| formula | symmetry | system | lab value | functional | remark | result |
|---|---|---|---|---|---|---|
| Sc2InAl2N5 | R-3m | - | - | r2SCAN | - | hole mass (harmonic mean over directions) 0.642 m_e |
| hcp Au | - | - | volume 17.77 Å³/atom (diffraction) | PET-MAD-S 1.6 (machine-learned potential) | - | volume 18 Å³ per atom |
| MgCuPBr | P4/mmm, #123 | cell parameters taken from MgCuAsBr | - | PBEsol+D3(BJ) | - | density of states within about 0.2 eV of the Fermi level 0.666 states/eV per atom; mean Fermi velocity 3.950 10⁵ m/s |
| In2GaAlO6 | R3, #146 | - | - | MACE-MPA-0+D3(BJ) (machine-learned potential) | without LO-TO splitting | highest zone-center phonon frequency 649 cm⁻¹ |
| Ge5Si3 | Cm | +3% uniaxial strain along [100] | - | PBEsol | - | computed smallest direct gap 0.620 eV |
| SrBaTi2O6 | Fm-3m | - | - | SevenNet-0 (machine-learned potential) | - | volume 13 Å³ per atom |
| YLuScAlO6 | R3, #146 | - | - | MACE-MPA-0 (machine-learned potential) | - | lowest optical phonon at the zone centre (negative if imaginary) 148.1 cm⁻¹ |
| Ti2O3 | R-3m, #166 | pressure: 6 GPa | - | B3PW91 | doubtful: the step to a band edge, which was taken from another method's bands, may not hold here | computed smallest direct gap 2.278 eV |
| tetragonal BaTiO3 | - | +0.75% isotropic strain within the (100) plane | unstrained BaTiO3 (P4mm): volume 12.85 Å³/atom (diffraction) | rigid-ion Morse (force field) | doubtful | volume 13 Å³ per atom |
| CrGa4 | C2/m, #12 | -1% isotropic strain within the (001) plane | - | PBEsol | - | density of states within about 0.4 eV of the Fermi level 0.497 states/eV per atom; largest spin moment on one atom 2.459 μB |
| CdZn3Se4 | Pmm2, #25 | - | - | PBE+D3 | - | hole mass (harmonic mean over directions) 0.198 m_e |
| CoCu | Pm-3m, #221 | cell parameters taken from CoPd | - | PBEsol | - | density of states within about 0.2 eV of the Fermi level 1.214 states/eV per atom; mean Fermi velocity 2.646 10⁵ m/s; spin polarisation near the Fermi level -72.46 %; largest spin moment on one atom 1.671 μB |
| Ti5SiN8 | F-43m | +1% biaxial strain in the (001) plane | - | PBEsol | - | hole mass (harmonic mean over directions) 0.566 m_e |
| TaW2SnSe3S5 | P3m1, #156 | under biaxial strain of +2.4% in the (0001) plane, other dimensions fixed | - | PBE+D3(BJ) | - | mean in-plane stress, positive in tension 4.125 GPa |
| Li2PdAu | Fm-3m, #225 | - | - | LDA | - | elastic constant C44 57.50 GPa; Poisson's ratio (Hill average) 0.372 |
| TaW3Ag | Cm, #8 | -2% [001] uniaxial strain | - | PET-OMAD-S (machine-learned potential) | - | energy relative to the unstrained cell 7.188 meV/atom; uniaxial stress, positive in tension -7.271 GPa |
| Al2PAs | P3m1, #156 | under biaxial strain of -4.5% in the (11-20) plane, other dimensions fixed | - | PBEsol | without LO-TO splitting | highest zone-center phonon frequency 500 cm⁻¹ |
| ScB2N3 | Cm, #8 | under biaxial strain of +1.5% in the (001) plane, other dimensions fixed | - | PBE | - | mean distance to the nearest neighbour 1.595 Å; shortest distance from Sc to its first shell of neighbours 1.997 Å; longest distance from Sc to its first shell of neighbours 2.123 Å |
| In2O3 | R-3, #148 | - | - | r²SCAN+rVV10 | - | elastic constant C33 176.7 GPa; elastic constant C44 52.38 GPa; Poisson's ratio (Hill average) 0.302; longitudinal speed of sound in a polycrystal 5.781 km/s; transverse speed of sound in a polycrystal 3.076 km/s; elastic Debye temperature 431.7 K |
| BaSb2Te4 | - | atomically thin sheet, cell parameters taken from PbSb2Te4 | - | PBEsol | - | computed smallest direct gap 1.207 eV |
| ScGe2SbTe5 | P3m1, #156 | -1.5% isotropic strain within the (0001) plane | - | rev-vdW-DF2 | - | volume 29 Å³ per atom |
| CdTiSb2 | P3m1, #156 | cell parameters taken from CdZrSb2 | - | PBE | doubtful | density of states within about 0.2 eV of the Fermi level 0.481 states/eV per atom |
| Li5Mn7O12 | C2, #5 | - | - | PBE+U | - | net magnetic moment 1.2 μB per atom |
| Pb3GeSe4 | - | sheet | - | PBE | - | formation energy -0.2 eV per atom |